Computed values

Hf3InO (#63) ((001) in-plane biaxial strain of +1.5%) was studied in r²SCAN, where its volume equals 17.9 Å³ per atom.
Co2Ag3Ni3 (#38) was studied in r²SCAN, where its density of states within about 0.2 eV of the Fermi level equals 0.636 states/eV per atom, its spin polarisation near the Fermi level equals -55.53 % and its largest spin moment on one atom equals 1.987 μB.
La2BiSbO4Te2 (#38) was studied in SevenNet-l3i5 (machine-learned potential), where its energy of formation equals -1.94 eV per atom.
Within LDA, aluminium diboride (#191) (uniaxial [1-100] strain of -1%) is found to have a density of states within about 0.2 eV of the Fermi level of 0.121 states/eV per atom, an energy relative to the unstrained cell of 1.599 meV/atom and a uniaxial stress, positive in tension of -6.037 GPa.
Experimentally, FeGe2 (tetragonal Al2Cu type, I4/mcm) has an ordered moment of 1.2 μB (for Fe). iron digermanide (#12) was studied in LDA, where its density of states within about 0.2 eV of the Fermi level equals 0.434 states/eV per atom, its spin polarisation near the Fermi level equals 23.74 % and its largest spin moment on one atom equals 0.491 μB.
BaVCl6 (#148) (parallel spin alignment) was studied in BLYP, where its net moment equals 0.12 μB per atom.
Pd4InGa5 (#8) (applied [010]–[100] shear of +4.5%) was studied in AM05, where its density of states within about 0.2 eV of the Fermi level equals 0.293 states/eV per atom.
C12H12N2Te2 (#2) was studied in rVV10, where its mean electron mass equals 0.98 electron masses.
Within HSE06+D3, GaAlSe2 (#187) (-3% biaxial (0001) strain at constant perpendicular cell length) is found to have an onset of strong absorption (10 per μm) of 3.574 eV, a reflectance at 589 nm of 20.94 %, a refractive index at 589 nm of 2.687, an extinction coefficient at 589 nm of 0.000, a refractive index at 193 nm of 2.611 and an extinction coefficient at 193 nm of 2.230.
Within HSE, MnFe4Co2Pd (#131) is found to have a density of states within about 0.4 eV of the Fermi level of 0.305 states/eV per atom, a spin polarisation near the Fermi level of -24.51 % and a largest spin moment on one atom of 3.909 μB.
SrCaN4 (C2) (at 2 GPa) was studied in HSE, where its computed band gap equals 0.00 eV.
Within GGA-PBEsol, iron(III) oxyfluoride (#92) (remark: not the ground state) is found to have a net moment of 1.13 μB per atom.